DFT results

At the MS2 level, the (001) surface of TiGe2O6 (C2) (5.9 Å film) shows a calculated lowest direct band-gap energy E_dir of 3.238 eV.
According to HSE06, BiSbSeTe2 (#12) has a calculated lowest direct band-gap energy E_dir of 0.421 eV.
Experimentally, bulk MgF2 (P42/mnm) has a band gap of 12.4 eV (reflectance). According to HSE06@PBE, the (001) surface of sellaite (magnesium difluoride) (4.5 Å film) has a calculated lowest direct band-gap energy E_dir of 7.851 eV.
At the HSE06@PBE level, InGaSe2 (#164) shows a calculated lowest direct band-gap energy E_dir of 1.095 eV.
At the HSE06@PBE level, a 2D sheet of Cd2In2O5 (#164) (2 layers) shows a calculated lowest direct band-gap energy E_dir of 1.839 eV.
At the LDA level, the (010) SiGe2N4 surface (#11) (4.5 Å film) shows a calculated lowest direct band-gap energy E_dir of 0.620 eV.
Experiment gives SrCd2P2 (P-3m1) a band gap of 1.29 eV (a direct gap, at 298 K, by photoluminescence, on a powder). At the WC level, the (0001) SrCd2P2 surface (#164) (22.0 Å film) shows a calculated lowest direct band-gap energy E_dir of 0.594 eV.
According to PBEsol+D3, the (010) Na2ZnGeO4 surface (#20) (7.7 Å film) has a calculated lowest direct band-gap energy E_dir of 2.400 eV.
In experiments on WMoS2Se2 (alloy, P63/mmc), the optical gap is 1.74 eV (nanostructure, UV-Vis absorbance). According to LDA, a 2D sheet of WMoS2Se2 (#6) (1 layer) has a calculated lowest direct band-gap energy E_dir of 1.625 eV.
At the LDA level, marcasite FeTe2 (Pnnm) (remark: doubtful: the gap is so narrow that the bands may be crossed or inverted) shows a calculated lowest direct band-gap energy E_dir of 0.571 eV.
According to LDA, the (010) InAl2GaAs3Sb surface (#8) (10.4 Å film) has a calculated lowest direct band-gap energy E_dir of 0.960 eV.
According to PBE, GeSiO4 (#65) has a calculated lowest direct band-gap energy E_dir of 2.467 eV.